DFT results

Q: What does rVV10 give for Zr3PtSe8 in P-3m1 (remark: without LO-TO splitting)?
A: The highest optical phonon frequency at Γ is 248 cm^-1.

Q: What does r2SCAN+D3(BJ) give for hydrogen in I4/mmm (under an applied pressure of 1 GPa) (remark: without LO-TO splitting)?
A: The highest optical phonon frequency at Γ is 4403 cm^-1.
In experiments on H2 (P63/mmc) at ambient pressure, the highest zone-centre phonon is 4150 cm⁻¹ (coherent Raman spectroscopy of the Q1(0) vibron).

Q: What does HSE06 give for BaRuNiAs2 in I-4m2 (remark: without LO-TO splitting)?
A: The highest optical phonon frequency at Γ is 287 cm^-1.

Task: estimate the GGA-PBEsol result for Cs2NaInH6 in Fm-3m (under an applied pressure of 3 GPa) (remark: without LO-TO splitting).
Answer: highest optical phonon frequency at Γ 1418 cm^-1